{"compound": "strontium manganese gallium telluride Sr2MnGaTe5", "space_group": "#36", "method": "r2SCAN+rVV10", "mean phonon frequency (Sr) [cm-1]": 99, "mean phonon frequency (Mn) [cm-1]": 146, "mean phonon frequency (Ga) [cm-1]": 161, "mean phonon frequency (Te) [cm-1]": 92}
{"compound": "Mg6GeO8", "space_group": "#225", "method": "r²SCAN", "volume [Å³ per atom]": 9.8}
{"compound": "LiMg(NH3)2(BH4)3", "space_group": "P63/m", "system": "holes", "method": "r2SCAN with spin–orbit coupling", "Seebeck coefficient at 300 K (doping 1e+18 per cm³) [μV/K]": 680, "Seebeck coefficient at 300 K (doping 1e+19 per cm³) [μV/K]": 482, "Seebeck coefficient at 300 K (doping 1e+20 per cm³) [μV/K]": 291, "Seebeck coefficient at 300 K (doping 1e+21 per cm³) [μV/K]": 141}
{"compound": "YAg2ScO4", "space_group": "P-3m1", "system": "at 300 K", "method": "r²SCAN", "frequency below which heat is carried (50%) [cm-1]": 79, "frequency below which heat is carried (90%) [cm-1]": 229}
{"compound": "SiSe2", "space_group": "#122", "system": "300 K", "method": "r2SCAN+rVV10", "lattice thermal conductivity (a) [W/(m K)]": 6.3, "lattice thermal conductivity (b) [W/(m K)]": 6.3, "lattice thermal conductivity (c) [W/(m K)]": 7.7}
{"compound": "barium lutetium oxide Ba2Lu2O5", "space_group": "#46", "system": "hole carriers", "method": "r2SCAN with spin–orbit coupling", "Seebeck coefficient at 600 K (doping 1e+18 per cm³) [μV/K]": 674, "Seebeck coefficient at 600 K (doping 1e+19 per cm³) [μV/K]": 476, "Seebeck coefficient at 600 K (doping 1e+20 per cm³) [μV/K]": 282, "Seebeck coefficient at 600 K (doping 1e+21 per cm³) [μV/K]": 126}
{"compound": "Ag2CdSnSe4", "space_group": "I-42m", "method": "HSE06 with spin–orbit coupling", "undoped Seebeck coefficient (a, 600 K) [μV/K]": -406, "undoped Seebeck coefficient (a, 900 K) [μV/K]": -262, "undoped Seebeck coefficient (c, 600 K) [μV/K]": -430, "undoped Seebeck coefficient (c, 900 K) [μV/K]": -284}
{"compound": "Sr4P2Te", "space_group": "#227", "method": "r2SCAN+rVV10", "vibrational free energy (50 K) [meV/atom]": 24, "vibrational free energy (100 K) [meV/atom]": 18, "vibrational free energy (200 K) [meV/atom]": -8, "vibrational free energy (298 K) [meV/atom]": -44, "vibrational free energy (600 K) [meV/atom]": -200, "vibrational free energy (1000 K) [meV/atom]": -466}
{"compound": "zincblende MgS", "method": "r²SCAN", "mean linear thermal expansion (100 K) [ppm/K]": 0.2, "mean linear thermal expansion (200 K) [ppm/K]": 4.0, "mean linear thermal expansion (300 K) [ppm/K]": 5.5, "mean linear thermal expansion (400 K) [ppm/K]": 6.2, "mean linear thermal expansion (500 K) [ppm/K]": 6.6, "mean linear thermal expansion (700 K) [ppm/K]": 6.9, "observed": "MgS (cubic, Fm-3m): linear thermal expansion coefficient 14.6 10⁻⁶/K"}
{"compound": "24R-SiC", "space_group": "#160", "method": "r²SCAN", "remark": "without LO-TO splitting", "highest zone-center phonon [cm⁻¹]": 964, "observed": "SiC (3-layer polytype, F-43m): highest zone-centre phonon 795 cm⁻¹ (Raman)"}
{"compound": "Cd4Te2SeS", "space_group": "#121", "method": "r2SCAN+rVV10", "rms displacement along one axis at 298 K (Cd) [Å]": 0.151, "rms displacement along one axis at 298 K (Te) [Å]": 0.131, "rms displacement along one axis at 298 K (Se) [Å]": 0.130, "rms displacement along one axis at 298 K (S) [Å]": 0.128}
{"compound": "Cd2P2Se6", "space_group": "#148", "method": "r2SCAN+rVV10", "formation energy [eV per atom]": -0.41}